Computed values

LDA+U predicts that orthorhombic LaSrSb2As2 (Amm2) (remark: doubtful) has a D(E) averaged from about 0.2 eV below to about 0.2 eV above E_F of 0.359 states/eV per atom. DFT (r2SCAN) gives orthorhombic Nb2B3 (Imm2) a D(E) averaged from about 0.2 eV below to about 0.2 eV above E_F of 0.484 states/eV per atom, a Drude plasma energy ħω_p averaged over directions of 4.284 eV and a (ρλ)_avg over directions of 10.73 10⁻¹⁶ Ω m². PET-OMat-S (machine-learned potential) predicts that cubic LiTaIrGa (F-43m) has a longitudinal acoustic velocity (polycrystalline average) of 4.804 km/s, a polycrystalline transverse sound velocity of 2.573 km/s and a Debye temperature derived from elastic moduli of 350.4 K. r2SCAN+rVV10 predicts that triclinic Hg4C4PN7 (P1) has an electron effective mass m* of 0.76 m_e. PET-OMAD-S (machine-learned potential) predicts that Al2B2P3Sb (R3m) has a volume of 17 Å3/atom. SevenNet-l3i5 (machine-learned potential) predicts that tetragonal Rb2NiBr5 (I4mm) (on the lattice of Cs2NiBr5) (remark: without LO-TO splitting) has a highest Γ-point phonon frequency of 216 1/cm. HSE12 predicts that orthorhombic Pb2CuS3 (Immm) has a D(E) averaged from about 0.2 eV below to about 0.2 eV above E_F of 0.095 states/eV per atom, a VRH shear modulus G of 25.32 GPa, a Young's modulus (Voigt–Reuss–Hill average) of 66.42 GPa, an isotropic Poisson ratio (VRH) of 0.312, a longitudinal acoustic velocity (polycrystalline average) of 3.660 km/s and a polycrystalline transverse sound velocity of 1.914 km/s. DFT-PBEsol gives monoclinic Mg4Se3Te (Cm) (-1% uniaxial strain along [010]) a volume of 28 Å3/atom. DFT (r2SCAN) predicts that rock-salt CdS (Fm-3m) (+3% uniaxial strain along [001]) has an E_strained − E_unstrained of 5.317 meV atom⁻¹ and a longitudinal stress in uniaxial tension (+) or compression (−) of 2.678 GPa. DFT (r2SCAN) gives tetragonal TiNbGa6 (P4/mmm) a D(E) averaged from about 0.2 eV below to about 0.2 eV above E_F of 0.212 states/eV per atom. DFT (LDA) gives CdSe (P42/mnm) a volume of 28 Å3/atom. Experimentally, CdSe (P63mc) has a volume of 28.05 Å³/atom (diffraction). DFT (r2SCAN) gives 2H-Au (+1% uniaxial strain along [11-20], other dimensions held) (remark: doubtful: the k-mesh, or the interpolation on it, may be too coarse) an E_strained − E_unstrained of 1.266 meV atom⁻¹ and a longitudinal stress in uniaxial tension (+) or compression (−) of 2.218 GPa.